DFT results

compound; symmetry; case; theory; remark; computed lowest direct band-gap energy E_dir [eV]; experimental value
BaSrTiSnO6; Pmmm; -; HSE06 hybrid DFT; -; 4.490; -
SiGeO4; P21; -3% biaxial strain in the (001) plane; HSE06 hybrid DFT; -; 6.237; -
B1 BaS; -; -; HSE06@PBE; -; 3.183; smallest direct gap 3.94 eV (NaCl structure, 2 K, at X)
CsInI2; P-3m1; -; HSE06@PBE; -; 3.205; -
BaSrHfTiO6; Pmmm; -; HSE06 hybrid DFT; -; 3.895; -
CSi; P3m1, #156; -; DFT (PBE); -; 2.292; CSi (cubic, F-43m): smallest direct gap 6.0 eV (300 K)
Mg4SSe2Te; Pm; -; HSEsol; -; 2.812; -
SnMgSiGeN4; Cm; +2% biaxial strain in the (001) plane; r2SCAN meta-GGA; -; 2.191; -
HfSiO4; Cmmm; at 5 GPa; GLLB-SC; -; 4.565; -
GeHfN8Si2Sn2; Pm, #6; +1.6% biaxial strain in the (001) plane; DFT (PBEsol); -; 1.742; -
HfO2; I4/m, #87; on the lattice of TiO2; HSE03; -; 6.628; unstrained HfO2 (phase not stated): smallest direct gap 5.9 eV
F4MgPb; Pmn21, #31; -; DFT (PBE); -; 4.735; -
AlGa2In2N5; R-3m, #166; -; LAK; -; 2.337; -
HfSSe; P21/m, #11; -; HSE06 hybrid DFT; -; 1.448; -
Cd4Hg2Se5Te; P3m1, #156; -; HSE06 hybrid DFT; -; 0.214; -
Te; P3221; -; HSE06@PBE; -; 1.217; Te (hexagonal, P3121): band gap 0.33 eV
NaBiF6; Fm-3m; -; GW (G0W0 from PBE); -; 6.975; -
SnO2; C2; -2% biaxial strain in the (001) plane; PBE0@PBE; -; 4.816; SnO2 (P42/mnm): band gap 3.5 eV (n-type electrode)
BeCl2; Fm-3m, #225; -; HSE06@PBE; -; 3.177; -
Li2O5Si2; Ccc2, #37; +3% biaxial strain in the (001) plane; HSE06@PBE; -; 7.042; -
wurtzite SeZn; P63mc, #186; -; SCAN; -; 1.678; band gap 2.79 eV (wurtzite, 300 K, direct, light polarized normal to c, photoconductivity)
w-BN; -; -2% biaxial strain in the (10-10) plane; DFT (PBE); -; 8.014; BN (hexagonal (h-BN), P63/mmc): smallest direct gap 6.45 eV (film, doped, 300 K, photocurrent excitation spectroscopy)
AlAs2I2Ta; Pm, #6; at 1 GPa; PBE+D3(BJ); -; 0.700; -
HfO8TiZr2; Pm, #6; -; DFT (PBEsol); -; 3.479; -
Ge3Si5Sn4; Cm, #8; -; DFT (PBE); doubtful: the gap is so narrow that the bands may be crossed or inverted; 0.201; -
ordered AlAs0.5Sb0.5; R3m, #160; -; PBE0@PBE; -; 1.709; -
GeO6Si2; C222, #21; -; DFT-LDA; -; 4.320; -
HfO7Sc2Zr; Cmc21, #36; -; DFT (PBE); -; 3.109; -
Br6Rb2Sn; Fm-3m, #225; on the lattice of Rb2SnI6; HSE06@PBE; -; 2.724; -
AlB5P6; Cm, #8; +1.6% uniaxial strain along [100], other dimensions held; HSE06@PBE; -; 2.291; -
RbK5Cl6; C2/m; +2.25% biaxial strain in the (100) plane; DFT-LDA; -; 4.642; -
Cd3Se2Te2Zn; Cm, #8; -3% uniaxial strain along [001], other dimensions held; GLLB-SC; -; 1.273; -